DFT results

According to DFT (r2SCAN), KReBr₆ (R3̄) ((0001) in-plane biaxial strain of -1%) has a calculated band gap of 0.00 eV.
According to DFT-PBEsol, YScSe (P4/nmm) has a density of states within about 0.2 eV of the Fermi level of 0.797 states/eV per atom.
According to TASK, Cs₄Hg₂AsSb (Amm2) (in the unit cell of Cs₄Au₂AsSb) has a density of states within about 0.2 eV of the Fermi level of 0.302 states/eV per atom.
At the DFT (LDA) level, InAl₅N₆ (P3m1) ((0001) in-plane biaxial strain of -3%) shows a calculated smallest direct gap of 1.135 eV.
At the DFT-PBEsol level, MnCoPd₂Ni₈ (P1̄) (+2.4% (001) biaxial strain, out-of-plane dimension fixed) shows a magnetic moment of 0.92 μB/atom.
At the hybrid DFT (HSE06) level, Co2MnNi6 (C2/m) shows a formation energy of -0.15 eV/atom.
According to DD-r²SCANH, C₁₈H₈N₄O₂ (C2/m) (under 2 GPa) has a calculated smallest direct gap of 3.572 eV.
According to HSE06+D3, C₂₀H₁₆Br₂ (P1̄) ((001) in-plane biaxial strain of +0.75%) has a volume of 10.8 Å³/atom. Measurements on unstrained C20H16Br2 (P-1) find a volume of 10.60 Å³/atom (133 K, diffraction).
At the hybrid DFT (HSE06) level, Mn3NiS6 (R-3) (remark: doubtful) shows a calculated band gap of 0.00 eV.
At the r²SCAN+rVV10 level, C₅FeO₅ (C2/c) (under 2 GPa) (remark: doubtful) shows a hole mass (harmonic mean over directions) of 5.286 m_e.
According to DFT (r2SCAN), In2ScAl2N5 (I-4m2) has a volume of 13.2 Å³/atom.
At the DFT (r2SCAN) level, UCuSn (P6₃/mmc) ((0001) in-plane biaxial strain of +2%) shows a density of states within about 0.2 eV of the Fermi level of 0.847 states/eV per atom, a spin polarisation near the Fermi level of 33.65 %, a largest spin moment on one atom of 2.510 μB, an energy relative to the unstrained cell of 8.086 meV/atom and a mean in-plane stress, positive in tension of 3.327 GPa.